{"formula": "Ag-Au-Sn compound Ag₂AuSn", "sg": "Fm3̄m", "xc": "SevenNet-0 (machine-learned potential)", "C11 [GPa]": 55.85, "C12 [GPa]": 82.56, "C44 [GPa]": 16.80}
{"formula": "niobium vanadium nitride NbVN₂", "sg": "Pmma", "xc": "MACE-MPA-0 (machine-learned potential)", "remark": "without LO-TO splitting", "highest-frequency Γ mode without LO–TO splitting [cm⁻¹]": 662}
{"formula": "chromium tungsten molybdenum carbide CrWMoC₂", "sg": "R3m", "xc": "PET-OMat-S (machine-learned potential)", "volume per atom [Å³/atom]": 11}
{"formula": "iridium vanadium ruthenium oxide IrV₂RuO₆", "sg": "R3", "xc": "PET-OMat-S (machine-learned potential)", "C44 [GPa]": 136.1, "Poisson's ratio (Hill)": 0.408}
{"formula": "wurtzite lithium iodide", "xc": "MS2", "volume per atom [Å³/atom]": 33, "measured": "LiI (Fm-3m): volume 27.00 Å³/atom (diffraction)"}
{"formula": "barium nitride Ba₃N", "sg": "P6₃/mcm", "xc": "MS2", "average DOS within approximately ±0.2 eV of the Fermi level [states/eV per atom]": 0.750}
{"formula": "Y3In2GaN6", "sg": "P4mm", "xc": "r²SCAN", "remark": "doubtful", "hole effective mass (harmonic mean over directions) [m₀]": 0.940}
{"formula": "SnPbSSe", "sg": "Pmc2₁", "xc": "r²SCAN+rVV10", "hole effective mass (harmonic mean over directions) [m₀]": 0.467}
{"formula": "tungsten phosphide", "sg": "P6̄m2", "xc": "GGA-PBE", "Debye temperature from elastic constants [K]": 458.6, "measured": "WP (Pnma): Debye temperature 472 K (single crystal, calorimetric, low-temperature specific heat)"}
{"formula": "AuAg2CuIn12", "sg": "Pmm2", "case": "+1.6% biaxial strain in the (100) plane", "xc": "r²SCAN", "lattice constant a [angstrom]": 4.613, "b [angstrom]": 6.069, "unit-cell edge length c [angstrom]": 14.22, "theoretical density [g/cm3]": 7.732, "⟨dNN⟩ [angstrom]": 2.791, "minimum first-shell coordination distance d_min of Au [angstrom]": 2.798}
{"formula": "FeCoPd", "sg": "P3m1", "xc": "TPSS", "average DOS within approximately ±0.2 eV of the Fermi level [states/eV per atom]": 1.108, "mean carrier speed at the Fermi energy [10⁵ m/s]": 2.632, "spin polarization near the Fermi level [%]": -72.50, "maximum spin magnetic moment on a single atom [μ_B]": 2.848}
{"formula": "SiGe", "sg": "R-3m", "case": "+1% uniaxial strain along [0001]", "xc": "Tersoff (force field)", "energy relative to the unstrained structure [meV per atom]": 1.079, "uniaxial tensile stress (negative in compression) [GPa]": 1.620}
{"formula": "In₄Ga₂As₃Sb₃", "sg": "Amm2", "case": "at p = 3 GPa", "xc": "GGA-PBEsol", "volume per atom [Å³/atom]": 23}
{"formula": "lanthanum iron phosphide LaFe₂P₂", "sg": "I4/mmm", "case": "at p = 2.5 GPa", "xc": "GGA-PBEsol", "average DOS within approximately ±0.2 eV of the Fermi level [states/eV per atom]": 0.683}
{"formula": "TaP", "sg": "P-6m2", "case": "on the lattice of MoP", "xc": "GGA-PBEsol", "remark": "without LO-TO splitting", "highest-frequency Γ mode without LO–TO splitting [cm⁻¹]": 428, "measured": "unstrained TaP (non-centrosymmetric body-centred tetragonal (NbAs type), I41md): highest zone-centre phonon 410.9 cm⁻¹ (single crystal, 300 K, polarized micro-Raman)"}
{"formula": "lanthanum gallium bromide La₃GaBr₃", "sg": "Pm3̄m", "xc": "GGA-PBE", "volume per atom [Å³/atom]": 33, "measured": "volume 32.03 Å³/atom (diffraction)"}
{"formula": "Li2TaVO6", "sg": "R3", "xc": "DFT-LDA", "enthalpy of formation [eV atom⁻¹]": -2.8}
{"formula": "Ga₃SbS₄", "sg": "I4/mmm", "case": "-3% isotropic strain within the (001) plane", "xc": "GGA-PBE", "remark": "doubtful", "average DOS within approximately ±0.2 eV of the Fermi level [states/eV per atom]": 0.429}
{"formula": "Li₂CdSiO₄", "sg": "C222₁", "case": "+1.5% strain applied along the [001] axis", "xc": "GGA-PBE", "remark": "doubtful", "hole effective mass (harmonic mean over directions) [m₀]": 3.040}
{"formula": "cesium tantalum niobium oxide Cs₂TaNbO₆", "sg": "P4/mmm", "xc": "DFT-LDA", "theoretical density [g/cm3]": 7.864, "⟨dNN⟩ [angstrom]": 2.198, "lattice constant a [angstrom]": 4.064, "unit-cell edge length c [angstrom]": 8.128, "average Cs-site bond length (12 nearest neighbors) [angstrom]": 2.874}
{"formula": "cubic perovskite strontium titanate", "case": "-1% strain applied along the [110] axis", "xc": "PW91", "energy relative to the unstrained structure [meV per atom]": 1.125, "uniaxial tensile stress (negative in compression) [GPa]": -2.750}
{"formula": "La2AuGe3Si3", "sg": "Amm2", "case": "at 4 GPa", "xc": "GGA-PBEsol", "average DOS within approximately ±0.2 eV of the Fermi level [states/eV per atom]": 0.247}
{"formula": "GdTiO₂S", "sg": "P4/mmm", "xc": "GGA-PBE", "remark": "doubtful", "average DOS within approximately ±0.2 eV of the Fermi level [states/eV per atom]": 0.868, "spin polarization near the Fermi level [%]": -66.35}
{"formula": "lanthanum scandium oxide La₃ScO₆", "sg": "R3", "xc": "r²SCAN", "electron effective mass m* [m₀]": 0.86}